- Ba7SrCr8F40 [P1]: r2SCAN+U density 4.77 g/cm³, energy above competing phases 2 meV/atom
- Na2HgTe2 [Ibam], atoms: as cut: G0W0@r2SCAN computed band gap by G0W0 1.57 eV
- Ca3Hf2O7 [No. 36]: r2SCAN volume 13.3 Å³ per atom
- Ca3TaO6 [No. 148], (11-23)-oriented surface: r2SCAN surface energy 0.70 J/m²
- Ba2ZrSe2S2 [No. 139], (001)-oriented surface: r2SCAN+rVV10 ionization potential 4.94 eV
- PbSc2S4 [No. 62]: r2SCAN volume 21.7 Å³ per atom [measured: volume = 21.40 Å³/atom (diffraction)]
- trigonal GST-147, interstitial H atom: the study of a defect (r2SCAN+rVV10, against HSE06's band edges) defect's formation energy in mid-gap, under the growth that favours it 1.78 eV
- AlHf3N2 [No. 194], (10-11)-oriented surface: r2SCAN surface energy 2.00 J/m²
- LuPt2Cu3 [No. 191]: r2SCAN+rVV10 bulk modulus 170 GPa
- HfGeTe4 [No. 36]: r2SCAN+rVV10 (remark: no self-trapped carrier was found) hole self-trapping energy 0.00 eV
- Gd2C (digadolinium carbide) [No. 166], (10-17)-oriented surface: r2SCAN+rVV10 work function 2.83 eV
- BaY2NiO5 [Immm]: r2SCAN volume 13.6 Å³ per atom [measured: volume = 13.65 Å³/atom (diffraction)]
- Li8Te2O9 [No. 2]: HSE06 computed least direct gap 4.79 eV, computed band gap with spin-orbit coupling 4.60 eV
- TiV5C6 [No. 12]: r2SCAN bulk modulus 311 GPa
- CdTa2O6 [Pbcn], (111) surface: r2SCAN+rVV10 (remark: perhaps lowered by a distortion) surface energy 1.30 J/m²
- SrBiO2Cl [Cmcm]: r2SCAN net moment 0.00 μB per atom
- Bi10Te3 [No. 166]: r2SCAN energy of the cheapest swap of two unlike atoms 0.12 eV
- Y11TaF36 [No. 5]: r2SCAN bulk modulus 131 GPa
- Ta11Al4 [P2/m]: r2SCAN net moment 0.00 μB per atom
- Ba3Si2As4 [No. 15]: HSE06 computed least direct gap 1.45 eV, computed band gap with spin-orbit coupling 1.35 eV
- SrAc2Bi9 [No. 123]: r2SCAN+rVV10 shear modulus 17 GPa, Young's modulus 46 GPa
- weberite-type cadmium pyroantimonate, neutral vacancy on the O sublattice: r2SCAN change of the net moment by a vacancy 0.00 μB
- Nb3AlC2 [No. 194]: PBEsol shear modulus 148 GPa, Young's modulus 361 GPa
- Li8Mn4O11 [No. 1]: r2SCAN net moment 0.00 μB per atom